{"compound": "ZrTaV6", "space_group": "Amm2, no. 38", "system": "same cell size and shape as ZrTaNb6", "method": "MACE-MPA-0 (machine-learned potential)", "remark": "doubtful: a control may not isolate what it is meant to, or may not be quite as described", "bulk modulus [GPa]": 61}
{"compound": "HfPtS4", "space_group": "P1, no. 1", "method": "r2SCAN+D3(BJ)", "lattice constant a [Å]": 6.841, "lattice constant b [Å]": 6.923, "lattice constant c [Å]": 11.06, "density [g/cm³]": 6.708, "mean distance to the nearest neighbour [Å]": 2.424, "shortest distance from Hf to its first shell of neighbours [Å]": 2.465}
{"compound": "InGaAs2", "space_group": "P3m1", "method": "optB88-vdW", "remark": "without LO-TO splitting", "highest zone-center phonon [cm⁻¹]": 235}
{"compound": "C10H10O4S2", "space_group": "P-1, no. 2", "method": "rVV10", "volume [Å³ per atom]": 9.8, "expt.": "volume = 10.29 Å³/atom (296 K, diffraction)"}
{"compound": "BaRuCoO6", "space_group": "P-31m, no. 162", "method": "PET-OMat-S (machine-learned potential)", "volume [Å³ per atom]": 14.6}
{"compound": "Hf4Mn", "space_group": "I4/m, no. 87", "system": "same cell size and shape as Ta4Mn", "method": "PBEsol", "density of states within about 0.2 eV of the Fermi level [states/eV per atom]": 0.918, "shear modulus (Hill average) [GPa]": 72.38, "Young's modulus (Hill average) [GPa]": 194.6, "elastic constant C11 [GPa]": 308.0, "elastic constant C12 [GPa]": 163.3, "elastic constant C13 [GPa]": 150.9}
{"compound": "ordered Zr3Ge0.5Si0.5", "space_group": "P-6m2, no. 187", "method": "mTASK", "density of states within about 0.2 eV of the Fermi level [states/eV per atom]": 0.611}
{"compound": "CsGeO6Cl", "space_group": "P312, no. 149", "system": "ε = +1.6% along [11-20], all other strain components zero", "method": "PBEsol", "energy relative to the unstrained cell [meV/atom]": 1.742, "uniaxial stress, positive in tension [GPa]": 2.801}
{"compound": "Hf2ZrSe4Te2", "space_group": "C2/m, no. 12", "method": "r2SCAN+D3(BJ)", "density [g/cm³]": 6.852, "mean distance to the nearest neighbour [Å]": 2.711, "lattice constant a [Å]": 14.68, "lattice constant b [Å]": 3.840, "lattice constant c [Å]": 9.147, "β of the conventional cell [°]": 106.6}
{"compound": "CaMg2AgSi", "space_group": "I4mm, no. 107", "method": "PBEsol", "formation energy [eV per atom]": -0.30}
{"compound": "HfSTe", "space_group": "P2_1/m, no. 11", "method": "optB88-vdW", "remark": "doubtful: it includes the strain energy of another functional's geometry", "formation energy [eV per atom]": -1.34}
{"compound": "AlGaN2", "space_group": "R-3m", "method": "RPA@r2SCAN", "energy relative to the P-3m1 order [meV/atom]": 6.967}